Crystal & Symmetry & Theory & B0 [GPa] & measured \\
\hline
cubic CdSe & F-43m & PBEsol & 51 & CdSe (wurtzite, P63mc): bulk modulus = 53 GPa \\